Simulation summary

phonons alone in r2SCAN, at 300 K run on Li4RhH4 (space group I4/m) finished: r2SCAN electron mean free path at 300 K, including any spin-orbit correction = 14.3 nm, electron-phonon resistivity ρ_e-ph at T = 300 K = 15.63 μΩ·cm
phonons alone in r2SCAN, at 300 K run on In4Pd2Na (space group No. 123) finished: r2SCAN electron mean free path at 300 K, including any spin-orbit correction = 10.0 nm, r2SCAN electron-phonon resistivity at 300 K, SOC-corrected where applicable = 12.66 μΩ·cm
phonons alone in r2SCAN, at 300 K run on Mg4YLa (space group No. 216) finished: r2SCAN electron mean free path at 300 K, including any spin-orbit correction = 3.1 nm, electron-phonon resistivity ρ_e-ph at T = 300 K = 67.37 μΩ·cm
the Boltzmann equation for a metal (on r2SCAN's electron-phonon coupling, with PBEsol's spin-orbit correction) run on SnHf2C MAX phase finished: r2SCAN electron mean free path at 300 K, including any spin-orbit correction = 8.9 nm, electron-phonon resistivity ρ_e-ph at T = 300 K = 17.04 μΩ·cm, line resistivity at 8 nm linewidth and 300 K (square cross-section, r2SCAN with any spin-orbit coupling correction) = 25.0 μΩ·cm, electron transport relaxation time τ_tr at 300 K (Drude model, r2SCAN, incl. any SOC correction) = 11.2 fs, resistivity anisotropy ρ_max/ρ_min (r2SCAN, with any spin-orbit correction) = 2.53, lowest principal value of ρ_e-ph at 300 K from r2SCAN with any correction for spin-orbit interaction = 13.60 μΩ·cm
phonons alone in r2SCAN, at 300 K run on Nb3Mo (space group Fm-3m) finished: r2SCAN electron mean free path at 300 K, including any spin-orbit correction = 4.8 nm, electron-phonon resistivity ρ_e-ph at T = 300 K = 11.73 μΩ·cm
phonons alone in r2SCAN, at 300 K run on CuZr3C (space group No. 63) finished: r2SCAN electron mean free path at 300 K, including any spin-orbit correction = 5.1 nm, r2SCAN electron-phonon resistivity at 300 K, SOC-corrected where applicable = 43.23 μΩ·cm
the Boltzmann equation for a metal (on r2SCAN's electron-phonon coupling, with PBEsol's spin-orbit correction) run on Pb2Pt (space group No. 140) finished: r2SCAN electron mean free path at 300 K, including any spin-orbit correction = 2.5 nm, r2SCAN electron-phonon resistivity at 300 K, SOC-corrected where applicable = 72.14 μΩ·cm, line resistivity at 8 nm linewidth and 300 K (square cross-section, r2SCAN with any spin-orbit coupling correction) = 77.5 μΩ·cm, τ_Drude(300 K) = 3.33 fs, resistivity anisotropy ρ_max/ρ_min (r2SCAN, with any spin-orbit correction) = 1.56, lowest principal value of ρ_e-ph at 300 K from r2SCAN with any correction for spin-orbit interaction = 63.46 μΩ·cm
the Boltzmann equation for a metal (on r2SCAN's electron-phonon coupling, with PBEsol's spin-orbit correction) run on HfSc3N4 (space group No. 221) finished: r2SCAN electron mean free path at 300 K, including any spin-orbit correction = 16.4 nm, electron-phonon resistivity ρ_e-ph at T = 300 K = 11.31 μΩ·cm, line resistivity at 8 nm linewidth and 300 K (square cross-section, r2SCAN with any spin-orbit coupling correction) = 25.4 μΩ·cm, electron transport relaxation time τ_tr at 300 K (Drude model, r2SCAN, incl. any SOC correction) = 16.9 fs, resistivity anisotropy ρ_max/ρ_min (r2SCAN, with any spin-orbit correction) = 1.00, lowest principal value of ρ_e-ph at 300 K from r2SCAN with any correction for spin-orbit interaction = 11.31 μΩ·cm
the Boltzmann equation for a metal (on r2SCAN's electron-phonon coupling, with PBEsol's spin-orbit correction) run on CdPtCa (space group No. 62) finished: r2SCAN electron mean free path at 300 K, including any spin-orbit correction = 13.8 nm, r2SCAN electron-phonon resistivity at 300 K, SOC-corrected where applicable = 14.65 μΩ·cm, line resistivity at 8 nm linewidth and 300 K (square cross-section, r2SCAN with any spin-orbit coupling correction) = 25.8 μΩ·cm, τ_Drude(300 K) = 19.5 fs, resistivity anisotropy ρ_max/ρ_min (r2SCAN, with any spin-orbit correction) = 1.19, lowest principal value of ρ_e-ph at 300 K from r2SCAN with any correction for spin-orbit interaction = 13.43 μΩ·cm
the Boltzmann equation for a metal (on r2SCAN's electron-phonon coupling, with PBEsol's spin-orbit correction) run on SnTi3N2 (space group No. 194) finished: r2SCAN electron mean free path at 300 K, including any spin-orbit correction = 2.4 nm, r2SCAN electron-phonon resistivity at 300 K, SOC-corrected where applicable = 65.03 μΩ·cm, line resistivity at 8 nm linewidth and 300 K (square cross-section, r2SCAN with any spin-orbit coupling correction) = 77.1 μΩ·cm, τ_Drude(300 K) = 5.6 fs, resistivity anisotropy ρ_max/ρ_min (r2SCAN, with any spin-orbit correction) = 1.13, lowest principal value of ρ_e-ph at 300 K from r2SCAN with any correction for spin-orbit interaction = 62.52 μΩ·cm
the Boltzmann equation for a metal (on r2SCAN's electron-phonon coupling, with PBEsol's spin-orbit correction) run on AgPt (space group No. 187) finished: r2SCAN electron mean free path at 300 K, including any spin-orbit correction = 18.4 nm, electron-phonon resistivity ρ_e-ph at T = 300 K = 5.93 μΩ·cm, line resistivity at 8 nm linewidth and 300 K (square cross-section, r2SCAN with any spin-orbit coupling correction) = 11.0 μΩ·cm, electron transport relaxation time τ_tr at 300 K (Drude model, r2SCAN, incl. any SOC correction) = 19.5 fs, resistivity anisotropy ρ_max/ρ_min (r2SCAN, with any spin-orbit correction) = 1.31, lowest principal value of ρ_e-ph at 300 K from r2SCAN with any correction for spin-orbit interaction = 5.46 μΩ·cm
the Boltzmann equation for a metal (on r2SCAN's electron-phonon coupling, with PBEsol's spin-orbit correction) run on V2TaC (space group No. 63) finished: r2SCAN electron mean free path at 300 K, including any spin-orbit correction = 10.4 nm, electron-phonon resistivity ρ_e-ph at T = 300 K = 15.23 μΩ·cm, line resistivity at 8 nm linewidth and 300 K (square cross-section, r2SCAN with any spin-orbit coupling correction) = 35.0 μΩ·cm, electron transport relaxation time τ_tr at 300 K (Drude model, r2SCAN, incl. any SOC correction) = 21.1 fs, resistivity anisotropy ρ_max/ρ_min (r2SCAN, with any spin-orbit correction) = 1.05, lowest principal value of ρ_e-ph at 300 K from r2SCAN with any correction for spin-orbit interaction = 14.83 μΩ·cm
phonons alone in r2SCAN, at 300 K run on C49 TiSi2 (space group Cmcm) finished: r2SCAN electron mean free path at 300 K, including any spin-orbit correction = 14.2 nm, r2SCAN electron-phonon resistivity at 300 K, SOC-corrected where applicable = 17.04 μΩ·cm
the Boltzmann equation for a metal (on r2SCAN's electron-phonon coupling, with PBEsol's spin-orbit correction) run on Zr6NiSb2 (space group P-62m) finished: r2SCAN electron mean free path at 300 K, including any spin-orbit correction = 3.6 nm, r2SCAN electron-phonon resistivity at 300 K, SOC-corrected where applicable = 56.00 μΩ·cm, line resistivity at 8 nm linewidth and 300 K (square cross-section, r2SCAN with any spin-orbit coupling correction) = 28.0 μΩ·cm, electron transport relaxation time τ_tr at 300 K (Drude model, r2SCAN, incl. any SOC correction) = 9.2 fs, resistivity anisotropy ρ_max/ρ_min = 6.95, smallest principal value of the phonon-limited resistivity tensor at 300 K = 24.03 μΩ·cm
phonons alone in r2SCAN, at 300 K run on ZrAs (space group No. 225) finished: r2SCAN electron mean free path at 300 K, including any spin-orbit correction = 2.7 nm, electron-phonon resistivity ρ_e-ph at T = 300 K = 41.07 μΩ·cm; vs observed: ZrAs (P63/mmc): resistivity 393 μΩ cm (powder, 300 K, four-lead)
the Boltzmann equation for a metal (on r2SCAN's electron-phonon coupling, with PBEsol's spin-orbit correction) run on 1T-RhTe2 (space group No. 164) finished: r2SCAN electron mean free path at 300 K, including any spin-orbit correction = 4.6 nm, r2SCAN electron-phonon resistivity at 300 K, SOC-corrected where applicable = 37.32 μΩ·cm, line resistivity at 8 nm linewidth and 300 K (square cross-section, r2SCAN with any spin-orbit coupling correction) = 47.6 μΩ·cm, electron transport relaxation time τ_tr at 300 K (Drude model, r2SCAN, incl. any SOC correction) = 6.1 fs, resistivity anisotropy ρ_max/ρ_min = 1.98, smallest principal value of the phonon-limited resistivity tensor at 300 K = 31.16 μΩ·cm